Computed values

* rock-salt YN (space group Fm-3m), (001) surface, 7.3 Å film: HSE06@PBE electron affinity 2.40 eV
* alpha-Si3N4 (space group P31c), Sb substituting for Si (site 2 of 2), 1 in 12: HSE03 calculated widest gap near the Fermi level 1.957 eV, calculated gap between filled and empty levels 1.007 eV, net spin moment of the cell 1 μB, largest spin moment on one atom 0.242 μB; vs measured: undoped Si3N4 (P31c): optical gap = 5.6 eV (powder, diffuse reflectance edge)
* Pt (space group Fm-3m), neutral interstitial O (O_i), 27-atom supercell, referenced to the pure elements: PW91 (remark: doubtful: it includes the strain energy of another functional's geometry) defect formation energy 2.50 eV
* In2Ga3AlSb6 (space group P3m1): DFT-LDA calculated gap between filled and empty levels 0.000 eV
* Ba2NbRuO6 (space group Fm-3m): HSE06 hybrid DFT calculated band gap 0.00 eV
* (11-20)-oriented Hf5Zr surface (space group P-6m2), 7.9 Å thick film: PET-MAD-S 1.6 (machine-learned potential) surface energy 2.05 J/m2
* PbSi5Ge4C2 (space group Cm): rSCAN density of states within about 0.4 eV of the Fermi level 0.089 states/eV per atom
* (10-11)-oriented AlB2-type NbB2 surface, 8.3 Å thick film: r2SCAN meta-GGA density of states within about 0.2 eV of the Fermi level 0.232 states/eV per atom
* AlB3P4 (space group P-43m), neutral B vacancy defect (v_B), 32-atom supercell, referenced to the pure elements: PBE+D3(BJ) (remark: doubtful: it includes the strain energy of another functional's geometry) defect formation energy 2.21 eV
* Ni2GeSi (space group Pmn21), (010) surface, 16.2 Å film: SevenNet-0 (machine-learned potential) surface energy 1.31 J/m2
* AuCu3-type YSn3 (space group Pm-3m), (111) surface, 13.4 Å film: r2SCAN meta-GGA (remark: doubtful) density of states within about 0.2 eV of the Fermi level 0.519 states/eV per atom
* (11-20)-oriented KYF4 surface (space group R-3m), 10.1 Å thick film: PBE0 calculated smallest direct gap 8.939 eV